In1 Te1 (space group P6$_{3}$/mmc, #194)
functional: PBE+D3(BJ)
B$_{0}$: 23 GPa
experiment: In1 Te1 (I4/mcm): bulk modulus = 28.7 GPa (high-pressure diffraction)

Ba2 O6 Sc1 Ta1 (space group P4/mmm, #123), P4/mmm ordering, 67% unlike pairs
functional: MACE-MPA-0 (machine-learned potential)
B$_{0}$: 144 GPa

ordered Hg$_{0.5}$Zn$_{0.5}$Se (space group P3m1, #156)
functional: SevenNet-l3i5 (machine-learned potential)
B$_{0}$: 47 GPa

rock-salt InSe (space group Fm$\bar{3}$m, #225)
functional: DFT (PBEsol)
B$_{0}$: 59 GPa
experiment: bulk modulus = 51.2 GPa (rock-salt, high-pressure phase, equation of state extrapolated to zero pressure, powder XRD)